Experiment gives unstrained MnNi3 (ordered fcc, Pm-3m) a band gap of 0 eV (metallic, no gap). L12 MnNi3 (space group Pm-3m, cubic) (+0.8% biaxial strain in the (001) plane) was studied in HSE06 hybrid DFT, where its calculated electronic band gap equals 0.0 eV.
Measurements on Mg0.5Zn0.5O (alloy) find a band gap of 4.5 eV (film, metastable solid solution). ordered Mg0.5Zn0.5O (space group Pmmn, orthorhombic) (+3% biaxial strain in the (100) plane) was studied in GGA-PBEsol, where its calculated electronic band gap equals 2.1 eV.
Within HSE06 hybrid DFT, Pb3Sn2S2Se3 (space group R3m, rhombohedral) (-0.5% biaxial strain in the (11-20) plane) is found to have a calculated electronic band gap of 0.3 eV.
ordered W0.5Mo0.5Ru (space group Pmmm, orthorhombic) was studied in HSEsol, where its calculated electronic band gap equals 0.0 eV.
Within DFT-LDA, AuCuSb (space group F-43m, cubic) is found to have a calculated electronic band gap of 0.0 eV.
InPS3Se (space group P1, triclinic) (+1.5% uniaxial strain along [001]) was studied in HSE06 hybrid DFT, where its calculated electronic band gap equals 3.2 eV.
Within r2SCAN meta-GGA, GeN (space group Pnnm, orthorhombic) is found to have a calculated electronic band gap of 1.4 eV.
VAu3 (space group P4/nmm, tetragonal) was studied in HSE06 hybrid DFT, where its calculated electronic band gap equals 0.0 eV.
Within DFT-LDA, BaCaSnBi (space group Pmmm, orthorhombic) is found to have a calculated electronic band gap of 0.0 eV.
Within HSE06 hybrid DFT, ordered Cd0.25Hg0.75S0.75Te0.25 (space group Pmn21, orthorhombic) is found to have a calculated electronic band gap of 0.7 eV.
KScO2 (space group P63/mmc, hexagonal) was studied in GGA-PBEsol, where its calculated electronic band gap equals 3.7 eV.
WRh2 (space group Immm) was studied in HSE06 hybrid DFT, where its calculated electronic band gap equals 0.0 eV.
LiAuH2 (space group R-3m, rhombohedral) (-1.5% uniaxial strain along [0001]) was studied in optB88-vdW, where its calculated electronic band gap equals 0.7 eV.
NbWTiC3 (space group P3m1, trigonal) (on the lattice of NbWSiC3) was studied in r2SCAN+rVV10, where its calculated electronic band gap equals 0.0 eV.
Within GGA-PBEsol, ordered CdS0.4Te0.6 (space group R3m, rhombohedral) (remark: doubtful: the gap is so narrow that the bands may be crossed or inverted) is found to have a calculated electronic band gap of 0.0 eV.
CuAsTe (space group Pmn21, orthorhombic) was studied in r2SCAN+rVV10, where its calculated electronic band gap equals 0.0 eV.
Within r2SCAN meta-GGA, InGa2N3 (space group I-4m2, tetragonal) is found to have a calculated electronic band gap of 1.0 eV.
Within PBEsol+D3(BJ), ZnHgS2 (space group Pmn21) (-0.75% biaxial strain in the (001) plane) is found to have a calculated electronic band gap of 0.4 eV.
Within HSEsol, ZrAuZn (space group P63/mmc, hexagonal) is found to have a calculated electronic band gap of 0.0 eV.
As measured, Zr3Sn (Pm-3n) has a band gap of 0 eV (A15, a metal, no gap). Within HSE06 hybrid DFT, A15 Zr3Sn (space group Pm-3n, cubic) is found to have a calculated electronic band gap of 0.0 eV.
Within HSE06 hybrid DFT, In2GaP2Sb (space group P1, triclinic) is found to have a calculated electronic band gap of 0.7 eV.
Within r2SCAN meta-GGA, Pb2Hg2SeTe3 (space group R-3m) (on the lattice of Pb2Sn2SeTe3) is found to have a calculated electronic band gap of 0.0 eV.
Within r2SCAN+D3(BJ), TiZr2S2Se4 (space group C2/m) (+2.25% biaxial strain in the (010) plane) is found to have a calculated electronic band gap of 0.4 eV.
Within HSE06 hybrid DFT, FeAsS4 (space group C2/m, monoclinic) (remark: not the ground state) is found to have a calculated electronic band gap of 0.8 eV.
ordered Ga0.2Al0.8N (space group Imm2, orthorhombic) was studied in r2SCAN meta-GGA, where its calculated electronic band gap equals 3.7 eV.
When unstrained MoO3 (Pnma) is measured, the band gap is 2.9 eV. Within DFT-LDA, MoO3-II (space group P21/m, monoclinic) (+1.5% uniaxial strain along [001], other dimensions held) is found to have a calculated electronic band gap of 1.9 eV.
Within HSE06 hybrid DFT, CaLa2AgAl3Ge2 (space group Amm2, orthorhombic) is found to have a calculated electronic band gap of 0.0 eV.
Within HSE06 hybrid DFT, V2WSi6 (space group C222) is found to have a calculated electronic band gap of 0.0 eV.
Within HSE06 hybrid DFT, In2Al5As4P3 (space group R3m, rhombohedral) (+1% biaxial strain in the (0001) plane) is found to have a calculated electronic band gap of 1.7 eV.
Within HSE06 hybrid DFT, Ag2HgGeTe4 (space group I-42m, tetragonal) (+0.5% biaxial strain in the (100) plane) is found to have a calculated electronic band gap of 0.2 eV.
When unstrained MgGeP2 (sphalerite, F-43m) is measured, the band gap is 2.0 eV. Within HSE06 hybrid DFT, MgGeP2 (space group P-4m2, tetragonal) (-1.5% uniaxial strain along [100]) is found to have a calculated electronic band gap of 0.9 eV.
As measured, Li0.5Ag0.5GaSe2 (alloy, I-42d) has a band gap of 2.2 eV. Within DD-PBE0+SOC, LiAgGa2Se4 (space group I-42m) is found to have a calculated electronic band gap of 1.6 eV.